GaB₃P₄ (Cm, #8) by RPA@r²SCAN => energy of mixing from BP and GaP in the P63mc structure 207.8 meV/atom
PbHg₃TeSe₃ (Cm, #8) by DFT (PBEsol) => elastic Debye temperature 112.7 K
SrGeAs2O8 (C2/m), on the lattice of SrGeP2O8 by r2SCAN meta-GGA (remark: without LO-TO splitting) => highest zone-center phonon frequency 973 cm⁻¹
NaInCl₄ (I4̄, #82) by r2SCAN meta-GGA (remark: doubtful: two programs disagree under PBEsol) => lattice constant a 7.413 Å, lattice constant c 7.313 Å
TaC (Cmcm, #63) by HSE06 hybrid DFT (remark: without LO-TO splitting) => highest zone-center phonon frequency 629 cm⁻¹
Rb2CuAuC4 (Pmmm) by WC => hole mass (harmonic mean over directions) 0.950 m_e, highest zone-centre vibration of the computed cell 2006 cm⁻¹, energy of mixing from RbCuC2 and RbAuC2 in the P42/mmc structure -0.213 meV/atom
Ti3NiRh2 (P4/mmm) by HSE06 hybrid DFT => elastic constant C33 292.4 GPa, elastic constant C44 49.12 GPa, Poisson's ratio (Hill average) 0.386, longitudinal speed of sound in a polycrystal 5.728 km/s, transverse speed of sound in a polycrystal 2.471 km/s, elastic Debye temperature 343.5 K
MgPt₂Ga (I4/mmm, #139) by HSE06 hybrid DFT => formation energy -0.9 eV per atom
MgTe (Fm3̄m, #225), +1.5% biaxial strain in the (111) plane by DFT (PBEsol) (remark: without LO-TO splitting) => highest zone-center phonon frequency 147 cm⁻¹ [lab value: unstrained MgTe (phase not stated): zone-centre TO phonon = 235 cm⁻¹ (300 K, Raman spectroscopy)]
RbAuSeTe2 (C2/c) by DD-RSH-CAM => calculated band gap 1.3 eV
Er₂SbSe (R3̄m, #166) by HSE06 hybrid DFT => calculated band gap 0.0 eV
Ga₄AlAs₃N₂ (C2, #5) by DFT (PBEsol) => hole mass (harmonic mean over directions) 0.877 m_e, shear modulus (Hill average) 57.07 GPa, Young's modulus (Hill average) 144.2 GPa, highest zone-centre vibration of the computed cell 583.8 cm⁻¹, energy of mixing from Ga4AlN5 and Ga4AlAs5 in the I-4 structure 152.1 meV/atom, Poisson's ratio (Hill average) 0.263
Mg₃ZnO₄ (Imm2, #44), at 8 GPa by BEEF-vdW => volume 11 Å³ per atom
AlScGa (P6₃/mmc, #194) by DFT (PBEsol) => volume 18 Å³ per atom
In₃GaTe₂Se₂ (R3m, #160) by r²SCAN+D3(BJ) => lowest optical phonon at the zone centre (negative if imaginary) 17.22 cm⁻¹
cubic BAs (F4̄3m, #216), +1.5% uniaxial strain along [001] by HISS => volume 14 Å³ per atom [lab value: unstrained BAs (F-43m): volume = 13.63 Å³/atom (diffraction)]
Al5N4 (R-3m) by r²SCAN+D3(BJ) => lowest optical phonon at the zone centre (negative if imaginary) 124.1 cm⁻¹
Ti2Mo2S5Te3 (P3m1), +2.25% uniaxial strain along [1-100] by r²SCAN+D3(BJ) (remark: without LO-TO splitting) => highest zone-center phonon frequency 430 cm⁻¹
HfZrBi (I4/mmm, #139) by AM05 => density of states within about 0.2 eV of the Fermi level 0.777 states/eV per atom
MoCo2 (Immm) by DFT (PBEsol) => Poisson's ratio (Hill average) 0.307, longitudinal speed of sound in a polycrystal 6.528 km/s, transverse speed of sound in a polycrystal 3.445 km/s, elastic Debye temperature 504.8 K
HfTiAg (P4/nmm, #129) by HSE06 hybrid DFT => formation energy 0.0 eV per atom
GaAl₂BAs₄ (R3m, #160) by HSE06 hybrid DFT => calculated smallest direct gap 0.853 eV, hole mass (harmonic mean over directions) 0.197 m_e
BiGeTe₂ (R3̄m, #166) by SCAN => formation energy 0.0 eV per atom
4H-SnS₂ by rev-vdW-DF2 => volume 23 Å³ per atom
NiAu₂In (P4/mmm, #123) by vdW-DF2 (remark: doubtful: it relaxed to a cell whose proportions differ from the given one's by over 8%) => formation energy 0.0 eV per atom
Ta₂VRu₃Co₃Pt₃ (P1̄, #2) by DFT (PBEsol) => bulk modulus 293 GPa
Cs₄AgI₃ (Cmmm, #65), at 2 GPa by DFT (PBEsol) => mean electronic relative permittivity 3.595, long-wavelength refractive index (mean over directions) 1.896
MgHg₄STe₄ (Imm2, #44) by PET-OMat-S (machine-learned potential) (remark: without LO-TO splitting) => highest zone-center phonon frequency 283 cm⁻¹
half-Heusler YNiBi, at 4 GPa by DFT-LDA => calculated band gap 0.2 eV
Sc₂InGaN₄ (P2/m, #10), +1.6% biaxial strain in the (001) plane by r2SCAN meta-GGA => energy relative to the unstrained cell 8.038 meV/atom, mean in-plane stress, positive in tension 7.209 GPa
Ta₄W (R3̄m, #166) by r2SCAN meta-GGA (remark: without LO-TO splitting) => highest zone-center phonon frequency 175 cm⁻¹
NbWS₃Se (P3m1, #156) by DFT-LDA => formation energy -1.0 eV per atom